Computed values

Task: estimate the PET-OMAD-S (machine-learned potential) result for sodium metaantimonate (space group P4/mbm, tetragonal) (at p = 8 GPa).
Answer: average volume per atom 11 Å³/atom
Measurements on NaSbO3 (R-3) at ambient pressure find a volume of 12.92 Å³/atom (diffraction).

Q: What does PBE give for MgHfFe2Pt2 (space group Imm2, orthorhombic)?
A: The E_form is -0.5 eV atom⁻¹.

Task: estimate the PBEsol+D3 result for LiAgGa2S4 (space group I-42m) (+1.2% biaxial strain in the (001) plane).
Answer: hole effective mass m_h* harmonically averaged over directions 0.602 m_0

Q: What does PBE give for ordered Hf0.5Ti0.5I4 (space group P2, monoclinic) (uniaxially strained by +0.5% along [100])?
A: The hole effective mass m_h* harmonically averaged over directions is 0.640 m_0.

Task: estimate the PBEsol result for FeIr6Au (space group P4/mmm, tetragonal).
Answer: D(E) averaged from about 0.2 eV below to about 0.2 eV above E_F 1.326 states/eV per atom, electron spin polarization in an energy window around E_F 30.39 % and maximum atom-resolved spin moment 2.471 μ_B

Q: What does PBEsol give for ordered Sn0.1Si0.4Ge0.5 (space group I-4, tetragonal)?
A: The bulk modulus is 75 GPa.

Task: estimate the PBEsol result for ordered Sn1.5Si0.5Pb3 (space group R3m, rhombohedral).
Answer: E_form 0.3 eV atom⁻¹

Q: What does PBEsol give for ScPb2BiO6 (space group P4/mmm) (on the lattice of ScPb2NbO6)?
A: The mean nearest-neighbor separation is 2.150 Å and the avg. NN distance at the Bi site (6 neighbors) is 2.020 Å.

Q: What does PBE give for calcia?
A: The static relative permittivity is 16.
Measurements on it find a static permittivity of 11.8 (283 K, dielectric measurement at 2 MHz).

Task: estimate the PBEsol result for strontium monoxide (space group P63/mmc, hexagonal) (keeping the BaO lattice).
Answer: mean nearest-neighbor separation 2.711 Å and avg. NN distance at the Sr site (6 neighbors) 2.711 Å

Task: estimate the PBEsol result for MoVP2I2 (space group P-6m2) (at 1 GPa).
Answer: D(E) averaged from about 0.2 eV below to about 0.2 eV above E_F 1.579 states/eV per atom, electron spin polarization in an energy window around E_F -0.20 % and maximum atom-resolved spin moment 0.158 μ_B

Task: estimate the PBE result for ordered Hf0.5Zr0.25Ti0.25O2 (space group Cmm2, orthorhombic) (uniaxially strained by -3% along [100]).
Answer: average volume per atom 12 Å³/atom

Q: What does revPBE give for Al3AsSb2 (space group Imm2, orthorhombic) (remark: without LO-TO splitting)?
A: The top zone-centre optical mode is 331 cm⁻¹.

Task: estimate the SevenNet-0 (machine-learned potential) result for Si2GeO6 (space group C222, orthorhombic) (ε_biax = -1.6% in the (001) plane).
Answer: strain energy 2.805 meV/atom and avg. in-plane stress (+ = tension) -1.874 GPa

Task: estimate the r²SCAN result for Hf2TiGeO8 (space group Cm, monoclinic) (ε_biax = +0.5% in the (001) plane).
Answer: strain energy 0.546 meV/atom and avg. in-plane stress (+ = tension) 1.654 GPa

Task: estimate the LDA result for OsSbS (space group P21/c, monoclinic) (uniaxially strained by +1.5% along [100]) (remark: doubtful).
Answer: electron band mass 0.76 m_0

Q: What does PBE give for Sm3MnAu5 (space group R-3, rhombohedral) (remark: 4f levels left out)?
A: The theoretical gap between occupied and unoccupied bands at the sampled k-points (may overestimate the band gap, reported as 0 below 0.1 eV) is 0.00 eV.

Q: What does PBE give for aluminum orthotantalate (space group Cmmm, orthorhombic)?
A: The theoretical density is 7.084 g/cm³, the mean nearest-neighbor separation is 1.961 Å, the lattice parameter along the a axis is 6.440 Å, the b is 6.589 Å, the lattice parameter c is 3.004 Å and the minimum distance from Al to any other atom is 1.943 Å.
In the lab, AlTaO4 (alumotantite, Pbcn) shows a density of 7.47 g/cm³.

Q: What does PBE give for Cd2InGaO5 (space group P63/mmc, hexagonal) (ε_biax = -0.8% in the (10-10) plane) (remark: doubtful: the gap is so narrow that the bands may be inverted)?
A: The hole effective mass m_h* harmonically averaged over directions is 7.180 m_0.

Q: What does PBEsol give for TiNiCd (space group P-62m, hexagonal)?
A: The D(E) averaged from about 0.2 eV below to about 0.2 eV above E_F is 1.048 states/eV per atom.

Q: What does SevenNet-0 (machine-learned potential) give for ordered Sn0.75Ge0.25Te (space group Pm-3m, cubic)?
A: The E_form is -0.3 eV atom⁻¹.

Q: What does HSE06 give for BiSbSe2Cl2 (space group P21/m, monoclinic)?
A: The theoretical band gap is 2.1 eV.

Q: What does BLYP give for MoCo2 (space group Fd-3m) (+0.75% uniaxial strain along [001])?
A: The D(E) averaged from about 0.2 eV below to about 0.2 eV above E_F is 1.665 states/eV per atom, the electron spin polarization in an energy window around E_F is -19.66 % and the maximum atom-resolved spin moment is 0.574 μ_B.

Task: estimate the PBEsol result for CsK2 (space group P63/mmc, hexagonal) (ε_biax = -2% in the (0001) plane) (remark: doubtful).
Answer: strain energy 3.185 meV/atom